Formula, Space group, Case, Theory, Remark, Result, lab value
WZr2TiSi4, No. 6, -, SevenNet-0 (machine-learned potential), -, B0 146 GPa, -
cubic BaSnO3, No. 221, -1% [001] uniaxial strain, PBE0@PBE, -, calculated minimum direct band gap 3.224 eV, "unstrained BaSnO3 (cubic perovskite, Pm-3m): smallest direct gap = 3.1 eV (single crystal, optical transmission)"
Sr2BiTaO6, No. 148, -, DFT (PBEsol), -, cell parameter a 5.994 Å; unit cell dimension c 14.19 Å; density 7.463 g cm⁻³; ⟨dNN⟩ 2.125 Å; minimum first-shell coordination distance d_min of Ta 1.995 Å; longest Ta bond length in the first coordination shell 1.995 Å, -
Mg3Zn2O5, R-3m, at 2 GPa, DFT (PBE), -, relative volume change -1.247 %, -
PtAuNi2Si2, No. 156, (0001) in-plane biaxial strain of -1.5%, DFT (LDA), -, density of states N(E) averaged over approximately EF ± 0.2 eV 0.390 states/eV per atom; total energy per atom referenced to zero strain 4.370 meV atom⁻¹; mean in-plane stress σ∥ (positive = tensile) -3.274 GPa, -
AlTaO4, No. 119, -, DFT (PBE), -, volume 12 Å3/atom, AlTaO4 (C2/m): volume = 11.73 Å³/atom (diffraction)
C49 TiSi2, Cmcm, -1% uniaxial strain along [010], DFT (PBE), -, longest Ti bond length in the first coordination shell 2.816 Å; strain averaged over the two transverse directions 0.167 %, -
CdHgZn2Se4, No. 156, -, RPBE, -, volume 29 Å3/atom, -
ordered Cu3P0.5As0.5, No. 123, -, DFT (PBEsol), -, density of states N(E) averaged over approximately EF ± 0.2 eV 0.296 states/eV per atom, -
AgNiCuAl, No. 99, -, DFT (PBEsol), doubtful, ⟨vF⟩ 6.609 10⁵ m/s, -
WMoTe4, P-6m2, -, DFT (r2SCAN), -, electron band mass 0.48 m₀, -
Nb2CrN3, Immm, -, WC, -, net magnetic moment μ 0.4 μ_B/atom, -
GaIn2BN4, Cm, at 4 GPa, HSE06@PBE, -, calculated bandgap energy 1.4 eV, -
Li5V4O8, No. 216, -, PW91, not the ground state; doubtful, density of states N(E) averaged over approximately EF ± 0.4 eV 0.472 states/eV per atom; near-EF spin polarization 89.09 %, -
NbFeCo3Cu3, No. 115, -3.6% [001] uniaxial strain, DFT (PBEsol), -, strain averaged over the two transverse directions 1.461 %, -
ordered Sn0.0625Ge0.3125Si0.625, No. 1, -1.2% [010] uniaxial strain, DFT (PBEsol), "doubtful: the k-points may have missed a band edge, or a crossing of bands", calculated bandgap energy 0.3 eV, -
L21 Ru2FeSi, -, -, DFT (r2SCAN), doubtful, density of states N(E) averaged over approximately EF ± 0.2 eV 0.457 states/eV per atom, -
ordered Zr0.5Hf0.5O2, No. 115, (001) in-plane biaxial strain of -1%, PET-MAD-S 1.6 (machine-learned potential), without LO-TO splitting, ω_max(Γ) 687 cm⁻¹, -
Y2Re4SiGeC2, Amm2, +0.8% biaxial strain in the (001) plane, DFT (PBEsol), -, cell parameter a 7.373 Å; lattice constant b 3.968 Å; unit cell dimension c 10.75 Å; density 11.06 g cm⁻³; ⟨dNN⟩ 2.206 Å; minimum first-shell coordination distance d_min of Ge 2.525 Å, -
Zr3InN4, No. 221, -, DFT (PBEsol), -, density 7.595 g cm⁻³; ⟨dNN⟩ 2.299 Å; cell parameter a 4.598 Å; mean bond length between the In site and its 6 nearest neighbours 2.299 Å, -
cubic AlP, -, -, AM05, -, volume 21 Å3/atom, -
Co2NiCu, No. 25, (001) in-plane biaxial strain of -2.4%, DFT (PBE), -, density of states N(E) averaged over approximately EF ± 0.2 eV 1.004 states/eV per atom; ⟨vF⟩ 2.627 10⁵ m/s; near-EF spin polarization -68.09 %; max. atomic spin moment ms 1.643 μB, -
EuCo3Si2, No. 74, -, PBE+U, -, max. atomic spin moment ms 6.660 μB, -
Ge3Sn2C3, No. 156, -, DFT (PBE), -, formation energy from the elements 0.4 eV/atom, -
TiPb2TaO6, No. 123, external pressure of 12 GPa, DFT (PBE), -, net magnetic moment μ 0.0 μ_B/atom, -
HfMnB, No. 189, -, MACE-MPA-0 (machine-learned potential), -, lowest Γ-point phonon frequency excluding acoustic modes (imaginary reported as negative) 118.4 cm⁻¹, -
KInF4, No. 140, -, DFT (PBE), -, electron band mass 0.59 m₀, -
Ge2SnTiO6, No. 123, -, SevenNet-0 (machine-learned potential), -, volume 13 Å3/atom, -
Cu4SnSiO8, No. 10, -, DFT (PBE), -, cell parameter a 5.180 Å; lattice constant b 2.934 Å; unit cell dimension c 9.902 Å; density 5.869 g cm⁻³; ⟨dNN⟩ 1.908 Å; β angle of the conventional unit cell 95.92 °, -
AsNbO4, No. 115, -, DFT (PBEsol), -, volume 11 Å3/atom, -
ordered Zr0.5Ti0.5S2, No. 115, -, DFT (PBEsol), -, formation energy from the elements -1.2 eV/atom, -
CdZn2O3, No. 8, under +2.25% shear between [100] and [010], DFT (LDA), -, calculated bandgap energy 0.2 eV, -